SevenNet-l3i5 (machine-learned potential) run on MgZn4SSe4 in I-4m2, -1% uniaxial strain along [001] (remark: without LO-TO splitting) finished: highest-frequency Γ mode without LO–TO splitting = 316 cm-1
optB86b-vdW run on ordered TiSb₀.₅P₀.₅ in P6₃/mmc finished: electronic density of states near the Fermi level (within about 0.2 eV) = 0.370 states/eV per atom
r²SCAN+SOC run on RuGa2Al6 in P-62m finished: electronic density of states near the Fermi level (within about 0.2 eV) = 0.246 states/eV per atom
DFT (PBEsol) run on Ti10CdIn in C2/m, -1% uniaxial strain along [100] finished: electronic density of states near the Fermi level (within about 0.4 eV) = 1.326 states/eV per atom, strain energy Es = 0.357 meV atom⁻¹, axial stress under uniaxial loading (tensile positive) = -0.535 GPa
HSEsol+SOC run on Mg2Bi3As in C2 finished: V/N = 29.5 Å3/atom
HSE12s run on BaAu₃Si in R3m finished: theoretical energy band gap = 0.00 eV
HSE06+D3(BJ) run on MgV2Br6 in C2/m, on the lattice of MgV2Cl6 finished: theoretical energy band gap = 3.24 eV
HSEsol run on Sn₂TeS₂ in C2/m (remark: doubtful: it includes the strain energy of another functional's geometry) finished: energy of mixing ΔE_mix (reference states: Sn₂Te₃ and Sn₂S₃, both in space group P-3m1) = 15.14 meV atom⁻¹
HSE06+D3 run on SiSSe in C2/m, at 3 GPa finished: theoretical energy band gap = 2.83 eV
DFT (PBEsol) run on YScIrNi in F-43m finished: electronic density of states near the Fermi level (within about 0.2 eV) = 0.537 states/eV per atom, Fermi velocity averaged over the Fermi surface = 5.797 10⁵ m/s, G_VRH = 42.08 GPa, Young's modulus (Voigt–Reuss–Hill average) = 114.0 GPa, elastic constant C11 = 177.1 GPa, elastic constant C12 = 108.0 GPa
PET-OMAD-S (machine-learned potential) run on B2 CoGa, at 9 GPa finished: V/N = 11.0 Å3/atom [experiment: CoGa (Pm-3m) at ambient pressure: volume 11.92 Å³/atom (diffraction)]
HSE06 hybrid DFT run on Y2SSe2 in Immm, +3% biaxial strain in the (100) plane finished: theoretical energy band gap = 1.97 eV